Calculated properties

r2SCAN run on proustite (Ag3AsS3) finished: unit-cell edge length a = 10.71 Å, cell parameter along the c axis = 9.151 Å, mass density = 5.418 g/cm^3, nearest-neighbor distance averaged over all atoms = 2.348 Å; vs expt.: a = 10.816, c = 8.695 Å (proustite, 299 K, X-ray diffraction), density 5.595 g/cm³ (proustite, X-ray density)
HSE06+D3 run on beta-As2Te3 in R-3m, +2.4% uniaxial strain along [0001] finished: unit-cell edge length a = 4.009 Å, cell parameter along the c axis = 30.05 Å, mass density = 6.343 g/cm^3, nearest-neighbor distance averaged over all atoms = 2.832 Å, shortest center-to-vertex distance in the Te coordination polyhedron = 2.801 Å, longest center-to-vertex distance in the Te coordination polyhedron = 2.959 Å; vs expt.: unstrained As2Te3 (R-3m): a = 4.047, c = 29.492 Å (300 K, powder diffraction); unstrained As2Te3 (monoclinic, C2/m): density 6.25 g/cm³
r2SCAN run on KBaHgSb in F-43m finished: unit-cell edge length a = 8.315 Å, mass density = 5.762 g/cm^3, nearest-neighbor distance averaged over all atoms = 3.601 Å
r2SCAN run on Ru2AgCu3 in Amm2, -1.5% uniaxial strain along [001] finished: unit-cell edge length a = 4.486 Å, length of lattice vector b = 2.515 Å, cell parameter along the c axis = 14.16 Å, mass density = 10.41 g/cm^3, nearest-neighbor distance averaged over all atoms = 2.515 Å, shortest center-to-vertex distance in the Cu coordination polyhedron = 2.515 Å